Computed values

Q: What does SevenNet-0 (machine-learned potential) give for PtSi in Fm-3m, no. 225?
A: The atomic volume is 15.9 Å3/atom.
As measured, PtSi (Pnma) has a volume of 14.79 Å³/atom (diffraction).

Q: What does PBEsol give for sinoite (Si2N2O) (-2.4% biaxial strain in the (001) plane, other dimensions held)?
A: The strain energy is 13.64 meV atom⁻¹ and the ⟨σ_∥⟩ (tension positive) is -7.044 GPa.

Task: estimate the PBEsol result for monoclinic ZrO2 in P21/c, no. 14.
Answer: shortest Zr nearest-neighbour distance 2.050 Å and d_max from Zr to its first coordination shell 2.251 Å

Q: What does PBEsol give for Bi2ScAlO6 in P4/mmm, no. 123?
A: The atomic volume is 11.8 Å3/atom.

Task: estimate the PBE result for InBN2 in R3m, no. 160.
Answer: lowest zone-center optical phonon frequency (negative if imaginary) 143.2 1/cm

Task: estimate the PBEsol result for W2V2Ge3Si5 in Pm.
Answer: average V-site bond length (10 nearest neighbors) 2.595 Å

Q: What does SCAN give for InGa2As2Bi in P3m1, no. 156 (on the lattice of InGa2As2Sb)?
A: The density of electronic states g(E) within roughly 0.2 eV on either side of the Fermi level is 0.152 states/eV per atom.

Q: What does PBEsol give for Zr2AlC MAX phase in P63/mmc (+0.5% uniaxial strain along [0001])?
A: The atomic volume is 17.1 Å3/atom.

Q: What does PBE give for Hf4SnGeSi2O16 in P-4m2 (-0.75% biaxial strain in the (001) plane) (remark: doubtful)?
A: The hole effective mass m_h* harmonically averaged over directions is 2.801 mₑ.

Q: What does MACE-MPA-0 (machine-learned potential) give for W2In2BC in Amm2, no. 38?
A: The atomic volume is 15.2 Å3/atom.

Q: What does rigid-ion Morse (force field) give for SnGe2SiO8 in Cmm2 (+2% biaxial strain in the (001) plane)?
A: The atomic volume is 10.0 Å3/atom.

Task: estimate the r2SCAN result for Re2MoO9 in P4/mmm, no. 123 (on the lattice of W2MoO9).
Answer: density of electronic states g(E) within roughly 0.4 eV on either side of the Fermi level 0.176 states/eV per atom